First-principles data

1. Al2ZnSeTe3 in P1, -2.25% axial strain in the [001] direction: PBEsol volume 28.0 Å³ per atom
2. Pd3W in I4/mmm, at 5 GPa: r²SCAN volume 14.5 Å³ per atom
3. hexagonal La2O3 in P-3m1: PET-OMAD-S (machine-learned potential) (remark: doubtful: it relaxed to a cell whose proportions differ from the given one's by over 8%) volume 15.8 Å³ per atom [experimental value: La2O3 (Ia-3): volume 18.62 Å³/atom (diffraction)]
4. AlIn4CuSe8 in P-42m: HSE06 volume 27.7 Å³ per atom